First-principles data

cubic SZO by GGA-PBEsol => volume 14.1 Å^3/atom; vs lab value: SrZrO3 (Pnma): volume 13.79 Å³/atom (diffraction)
monoclinic NbVWO8 (space group Cm) by GGA-PBEsol => formation energy per atom -2.41 eV per atom
alpha-NaH2N (space group Fddd), under uniaxial strain of +4.5% in the [001] direction by mBJ => average electron effective mass 0.64 m0
anatase-type zirconium dioxide (space group I41/amd) by GGA-PBE => lowest Γ-point phonon frequency excluding acoustic modes (imaginary reported as negative) 129.7 cm^-1
tetragonal GeTiO4 (space group I41md) by rigid-ion Morse (force field) => volume 9.9 Å^3/atom
trigonal Mg2Cd2Se3Te (space group P3m1) by SevenNet-0+D3(BJ) (machine-learned potential) (remark: without LO-TO splitting) => highest Γ-point phonon frequency 299 cm^-1
Fe3Sn (space group Fm-3m), spins ferromagnetic by GGA-PBEsol => calculated E_gap 0.00 eV
trigonal InAlN2 (space group P3m1), under uniaxial strain of +1% in the [0001] direction by WC => energy difference ΔE with respect to the unstrained lattice 1.073 meV/atom, σ_uniaxial (tensile > 0) 2.837 GPa
α-molybdenum disilicide, +2% isotropic strain within the (110) plane by r2SCAN meta-GGA => D(E) averaged from about 0.2 eV below to about 0.2 eV above EF 0.077 states/eV per atom
cubic Li2AgSb (space group Fm-3m) by GGA-PBEsol => D(E) averaged from about 0.2 eV below to about 0.2 eV above EF 0.293 states/eV per atom, mean Fermi speed 6.511 10⁵ m/s
trigonal ScAl3N4 (space group P3m1), at 8 GPa by DFT-LDA => calculated E_gap 2.94 eV
NaLaSn2O6 (space group Fm-3m), at 10 GPa by mBJ (remark: doubtful) => hole eff. mass (directional harmonic avg.) 1.264 m0
dhcp Al (space group P63/mmc) by EAM (force field) => lowest Γ-point phonon frequency excluding acoustic modes (imaginary reported as negative) 75.39 cm^-1
GaAlO3 (space group R3m), -1.6% biaxial strain in the (11-20) plane by GGA-PBE => volume 9.7 Å^3/atom
monoclinic Sb2In2Se3Te3 (space group Pm) by PBE+D3(BJ) => volume 29.5 Å^3/atom
orthorhombic SnSiO4 (space group Cmmm), under uniaxial strain of -1% in the [001] direction by GGA-PBEsol => volume 9.9 Å^3/atom
ReNbS2Te2, freestanding sheet, under an in-plane biaxial strain of +1.2% by GGA-PBEsol => mean nearest-neighbour (NN) spacing 2.507 angstrom, vertical distance between the top and bottom atoms 3.416 angstrom, shortest S–X distance (X in the first shell) 2.404 angstrom, maximum first-shell S–neighbour separation r_max 2.467 angstrom
MgZnSe2 (space group R3m), +1.5% biaxial strain in the (0001) plane, other dimensions held by DFT-LDA => lowest Γ-point phonon frequency excluding acoustic modes (imaginary reported as negative) 52.92 cm^-1
cubic Be2Ge (space group Fm-3m), +0.75% isotropic strain within the (110) plane by PBE+D3(BJ) => D(E) averaged from about 0.2 eV below to about 0.2 eV above EF 0.082 states/eV per atom
trigonal In2PSb (space group P3m1), P3m1 site ordering, fraction of unlike pairs = 50% by mBJ => calculated E_gap 0.00 eV
VSn2PtS8, freestanding sheet, under an in-plane biaxial strain of +1.6% by PET-OMat-S (machine-learned potential) => energy difference ΔE with respect to the unstrained lattice 4.870 meV/atom, average in-plane stress (tensile positive) 1.263 N/m
BiSbSeTe2, freestanding sheet, uniaxial strain εyy = +0.8%, y in-plane and ⊥ shortest lattice vector by GGA-PBEsol => electron affinity χ 4.69 eV
rhombohedral CdZnO2 (space group R3m), under uniaxial strain of +3% in the [0001] direction by GGA-PBE => lowest Γ-point phonon frequency excluding acoustic modes (imaginary reported as negative) 66.13 cm^-1
rhombohedral Co3Pd2Ni2 (space group R3m), -0.8% isotropic strain within the (0001) plane by GGA-PBE => out-of-plane strain normal to (0001) 0.543 %
rhombohedral Al3GaO6 (space group R3) by HSE06@PBE => calculated lowest direct band-gap energy E_dir 6.706 eV; vs lab value: Al3GaO6 (alloy, R-3c): band gap 7.88 eV (film, XPS energy-loss onset)
γ-silicon nitride by r2SCAN meta-GGA => energy per atom referenced to the P63/m structure 167.0 meV/atom
tetragonal PbSi4C5 (space group I-4) by DFT-LDA => calculated lowest direct band-gap energy E_dir 2.394 eV
rhombohedral chromium sesquisulfide (space group R-3) by DFT-LDA => lattice constant a 5.673 angstrom, lattice constant c 15.96 angstrom, mass density 4.484 g cm⁻³, mean nearest-neighbour (NN) spacing 2.304 angstrom; vs lab value: a = 5.939, c = 16.65 Å (rhombohedral), density 3.77 g/cm³ (rhombohedral)
rhombohedral CoCuSi4 (space group R-3m), +4.5% isotropic strain within the (0001) plane by r2SCAN meta-GGA => D(E) averaged from about 0.2 eV below to about 0.2 eV above EF 0.281 states/eV per atom
NaSbSeTe, freestanding sheet, uniaxial strain of +1.2% parallel to the shortest primitive vector by rev-vdW-DF2 => electron affinity χ 4.52 eV
CrMoC2 (space group R-3m) by DFT-LDA => D(E) averaged from about 0.2 eV below to about 0.2 eV above EF 0.717 states/eV per atom, mean Fermi speed 3.105 10⁵ m/s, spin polarisation near the Fermi level 33.01 %, largest single-site spin moment (m_max) 1.342 μB
Ti8Si7Ge (space group Fmmm) by PET-MAD-S 1.6 (machine-learned potential) => arithmetic mean of the Voigt and Reuss shear moduli 51.16 GPa, aggregate Young's modulus Y (VRH) 135.9 GPa, ν_VRH 0.328, longitudinal sound velocity vl (polycrystalline) 6.585 km/s, polycrystalline transverse sound velocity 3.332 km/s, Debye temperature (elastic) 454.1 K